Calculated properties

| formula | symmetry | case | functional | remark | result | measured |
|---|---|---|---|---|---|---|
| SnB | R3m | - | DFT (PBEsol) | - | volume 16.1 Å³ per atom | - |
| Na₂HgSe₂ | I4/mmm | -1.6% isotropic strain within the (001) plane | hybrid DFT (HSE06) | - | calculated band gap 1.90 eV | - |
| AgCu₂Al₄ | Cmmm | - | DFT (PBEsol) | - | elastic Debye temperature 229.7 K | - |
| SrZnSeO₅ | C2/c | in the SrZnTeO₅ lattice | hybrid DFT (HSE06) | without LO-TO splitting | highest zone-center phonon frequency 684 cm⁻¹ | - |
| TiCdGa2 | P4/mmm | - | DFT (PBEsol) | without LO-TO splitting | highest zone-center phonon frequency 244 cm⁻¹ | - |
| Mg₄ZnO₅ | R3̄m | +0.8% isotropic strain within the (0001) plane | PET-OMAD-S (machine-learned potential) | - | energy relative to the unstrained cell 1.466 meV/atom; mean in-plane stress, positive in tension 3.046 GPa | - |
| In₂AlNP₂ | I4̄m2 | - | DFT (r2SCAN) | - | calculated band gap 0.38 eV | - |
| tetragonal SRO | I4/mcm | biaxially strained by +1% in the (110) plane, cell otherwise fixed | DFT (r2SCAN) | without LO-TO splitting | highest zone-center phonon frequency 626 cm⁻¹ | - |
| InAlSn2 | P4/mmm | - | r2SCAN-L | doubtful | mean Fermi velocity 10.25 10⁵ m/s | - |
| Ga₄BAs₅ | I4̄m2 | under uniaxial strain of +1% in the [100] direction | hybrid DFT (HSE06) | without LO-TO splitting | highest zone-center phonon frequency 585 cm⁻¹ | - |
| barium hafnium sulfide | C2/m | - | PET-OMAD-S (machine-learned potential) | - | lowest optical phonon at the zone centre (negative if imaginary) -34.57 cm⁻¹ | - |
| 3R-tungsten disulfide | R3m | - | r2SCAN+D3(BJ) | - | volume 18.0 Å³ per atom | volume 17.74 Å³/atom (diffraction) |